Formula & Symmetry & System & Theory & Result & measured \\
\hline
fluorite-type PbO$_2$ & - & - & r2SCAN meta-GGA & theoretical density 10.51 g/cc; energy above the convex hull of competing phases 118 meV atom⁻¹; cohesive energy 3.64 eV per atom; density of states at the Fermi level 0.13 per eV per atom & PbO2 (P42/mnm): cohesive energy 970.7 kJ/mol (standard enthalpy of atomisation at 298 K); PbO2 (plattnerite, P42/mnm): density 9.64 g/cm³ \\
τ-MnAl & P4/mmm & - & r2SCAN meta-GGA & theoretical density 4.90 g/cc; energy above the convex hull of competing phases -66 meV atom⁻¹; cohesive energy 3.73 eV per atom; density of states at the Fermi level 0.36 per eV per atom & MnAl (τ (L1_0), P4/mmm): density 5.2 g/cm³ \\
Be$_5$ZnMg$_6$Si$_6$O$_{24}$ & P1 & - & r²SCAN, quasi-harmonic to first order & r²SCAN orientation-averaged coefficient of linear thermal expansion at 300 K 2.2 ×10⁻⁶ K⁻¹; r2SCAN Grüneisen parameter γ at 300 K 0.38; constant-volume thermal pressure coefficient at 300 K from the r2SCAN functional 0.91 MPa/K & - \\
BiCeNSe$_2$ & P4/nmm & - & r2SCAN meta-GGA & G-modulus 19 GPa; E 51 GPa & - \\
BeSr$_4$Si$_3$B$_2$O$_{14}$ & P$\bar{4}$2$_1$m & non-spin-polarized & r2SCAN meta-GGA & theoretical minimum direct energy gap 5.97 eV & - \\
NbTaZrON$_4$ & Cmc2$_1$ & - & SCAN & magnetic moment 0.00 μ_B/atom & - \\
Sc4GaGe3O4 & P-42m & (112) surface & r2SCAN meta-GGA & surface formation energy 1.03 J m-2 & - \\
Cd$_3$HgSe$_4$ & P$\bar{4}$3m & - & r²SCAN+rVV10 & B$_0$ 54 GPa & - \\
CoAcC$_2$ & P4$_1$ & temperature: 600, bands: hse06, carriers: electrons, doping: 19 & AMSET without the carriers' screening of phonons (r²SCAN's bands fitted to HSE06's, with spin-orbit coupling) & electron mobility at 600 K (AMSET) 29 cm² V⁻¹ s⁻¹; electron mobility μ$_e$ at 600 K along the second-highest-mobility axis (AMSET) 31 cm² V⁻¹ s⁻¹; fraction of electron scattering due to polar phonons in the pure crystal at 600 K 99 %; electron POP scattering rate at 600 K (undoped crystal) 56.1 per ps; AMSET carrier mobility at an n-type doping level of 10¹⁹ cm⁻³ and T = 600 K 27 cm² V⁻¹ s⁻¹; electron conductivity σ$_n$ at 600 K (10¹⁹ electrons/cm³, AMSET) 44 S/cm & - \\
orthorhombic lanthanum chromite & - & - & HSE06 hybrid DFT & theoretical minimum direct energy gap 4.44 eV & optical gap 3.4 eV (orthorhombic, optical measurement) \\
sulvanite NbCu$_3$Te$_4$ & - & - & HSE06 hybrid DFT & theoretical minimum direct energy gap 2.03 eV & - \\
barium nickelate & P6$_{3}$cm, hexagonal & - & HSE06 hybrid DFT & volume per atom 13.3 Å3/atom & BaNiO3 (P63mc): volume 13.20 Å³/atom (diffraction) \\